Computed values

crystal, space group, case, method, remark, result, expt.
HfZrS4, -, sheet, HSE06@PBE, -, E_vac − E_CBM 4.86 eV, -
double perovskite Ba2FeMoO6, -, -, DFT-PBEsol, -, DOS within ~0.2 eV of EF 0.199 states/eV per atom; near-EF spin polarization -100 %; highest spin moment of any atom 3.569 μB, "ordered moment 4.1 μB (for Fe, 10 K, neutron powder diffraction)"
NbWMoS6, Cm, under biaxial strain of -1.5% in the (010) plane, GFN1-xTB (tight binding), -, DOS within ~0.2 eV of EF 0.604 states/eV per atom; strain energy per atom 2.908 meV/atom; mean in-plane normal stress in the tension-positive convention -2.020 GPa, -
TaInSe2, P-6m2, -, DFT-PBE, -, E_f -0.64 eV/atom, -
RhNi2Cu, Cmmm, -, DFT (LDA), -, DOS within ~0.2 eV of EF 1.531 states/eV per atom; Fermi-surface average of vF 2.360 10⁵ m/s; highest spin moment of any atom 0.121 μB, -
ZrPtS4, -, ultrathin sheet, HSE06@PBE, -, E_vac − E_CBM 4.90 eV, -
Ca2WReO6, Fm-3m, -, CHGNet 0.3.0 (machine-learned potential), without LO-TO splitting, maximum zone-center phonon frequency (no LO-TO splitting) 664 cm^-1, -
HfZrO4, Pmmn, +4.5% shear strain between [100] and [001], DFT-PBEsol, -, strain energy per atom 1.994 meV/atom; tangential stress 1.270 GPa, -